First-principles data

* monoclinic Ta4Ba5S15 (space group C2/c): r2SCAN net magnetic moment μ 0.00 μ_B/atom
* triclinic NbMgNa3O5 (space group P-1): r2SCAN cell volume per atom 11.3 Å³ per atom
* cubic Ir3HoB (space group Pm-3m): PBE ρ 16.71 g/cm³, E_hull (compound itself excluded from the hull) 16 meV atom⁻¹, total DOS at the Fermi energy 0.50 per eV per atom
* orthorhombic Hg2CmF7 (space group Aem2): r2SCAN heat of formation -2.63 eV atom⁻¹
* trigonal MnNaIO6 (space group P312): r2SCAN cell volume per atom 12.4 Å³ per atom
* tetragonal SnNi2TiSc (space group P4/mbm): r2SCAN cell volume per atom 15.9 Å³ per atom
* quadruple perovskite CaCu3Fe4O12 (space group Im-3), pH: 13: a Pourbaix diagram (r2SCAN+U, with tabulated energies of ions and oxides) Pourbaix decomposition energy at pH 13 and 1.6 V 0.00 eV atom⁻¹, mole fraction of constituent elements other than O and H leached or evolved as gas at 1.6 V, pH 13 0.0 %, volume of oxygen-bearing solid decomposition products relative to the original volume at 1.6 V and pH 13 0.0
* hexagonal Fe6MgP4 (space group P-6m2): r2SCAN net magnetic moment μ 0.02 μ_B/atom
* Ca2CrN3 (space group P-1): r2SCAN cell volume per atom 13.6 Å³ per atom; vs measured: volume = 13.78 Å³/atom (173 K, diffraction)
* monoclinic NaF2 (space group C2/m): r2SCAN+rVV10 bulk modulus K 40 GPa
* CsTiF4 (space group P4/mmm): r2SCAN+U largest atom-resolved magnetic moment 0.70 μ_B, volume magnetization μ_0M 0.00 T, lowest energy among non-FM spin configurations, referenced to FM -21 meV per magnetic atom
* orthorhombic PtK2O2 (space group Immm): r2SCAN+rVV10 heat of formation -1.23 eV atom⁻¹
* rhombohedral Ru4ReNb5 (space group R-3m): PBE heat of formation -0.21 eV atom⁻¹
* orthorhombic AlHo (space group Pbcm): PBE shear modulus G 42.4 GPa, modulus of elasticity in tension 105 GPa
* orthorhombic Mo5Cs3S10Br3 (space group Pmn21): r2SCAN+rVV10 ρ 4.16 g/cm³, E_hull (compound itself excluded from the hull) 47 meV atom⁻¹, cohesive energy 4.47 eV atom⁻¹
* monoclinic Cd3C2Se2I4 (space group Pm): HSE06 cell volume per atom 42.8 Å³ per atom